Computed values

TiNbO₄ (I-4m2, #119) by PBE → net magnetization 0.1 μB/atom
Pb2RuSnO6 (P4/mmm) by rSCAN → net magnetization 0.2 μB/atom
SrPbRu₂O₆ (Fm-3m, #225), cell parameters taken from SrCaRu₂O₆ by PBE (remark: doubtful) → net magnetization 0.4 μB/atom
MoVSSe₃ (P3m1, #156) by r2SCAN+rVV10 → net magnetization 0.2 μB/atom
LaCrSb₃ (Pbcm, #57) by LDA → net magnetization 0.4 μB/atom; vs lab value: saturation moment per atom = 0.32 μB (orthorhombic Pbcm, single crystal, 2 K, magnetometry)
L10 FePt (P4/mmm) by LDA → net magnetization 1.6 μB/atom; vs lab value: net moment = 1.7 μB/atom
Gd₂O₃ (P-3m1, #164), cell parameters taken from La₂O₃ by PBE → net magnetization 2.8 μB/atom
FeCr₂Te₄ (Fd-3m, #227) by rev-vdW-DF2 → net magnetization 0.3 μB/atom